First-principles data

crystal; symmetry; case; functional; mean atomic volume [Å³ per atom]; measured
Pt5Rh3; I4/mmm; +0.5% biaxial strain in the (001) plane; PET-OMat-S (machine-learned potential); 15.1; -
HfTiO2S2; Cmmm; -; PBE+U; 15.9; -
YLuGa2O6; I-42m; at 5 GPa; PET-MAD-S 1.6 (machine-learned potential); 10.5; -
Ga5PAs4; R3m; +0.5% biaxial strain in the (0001) plane; SevenNet-l3i5 (machine-learned potential); 23.3; -
ScAlN2; R-3m; +1% uniaxial strain along [11-20]; PET-OMat-S (machine-learned potential); 10.0; -
YSc₅N₆; Pmmm; -1% biaxial strain in the (001) plane; MACE-MPA-0 (machine-learned potential); 11.9; -
lead ferrotantalate; Fm-3m; spins alternating (111) planes; GGA-PBEsol; 12.7; -
hexagonal trisodium bismuthide; P6₃/mmc; -; DFT-LDA; 28.9; -
ordered WS₀.₂₅Se₁.₇₅; P3m1; +2.4% biaxial strain in the (0001) plane; rev-vdW-DF2; 21.0; -
Li2CdGeO4; C2/m; -; SevenNet-l3i5 (machine-learned potential); 10.8; Li2CdGeO4 (Pmn21): volume = 11.65 Å³/atom (diffraction)
Ga₅AlN₅P; Cm; +0.5% uniaxial strain along [010]; PET-OMat-S (machine-learned potential); 12.9; -
HfTaN2; P4/nmm; -; PET-MAD-S 1.6 (machine-learned potential); 11.1; -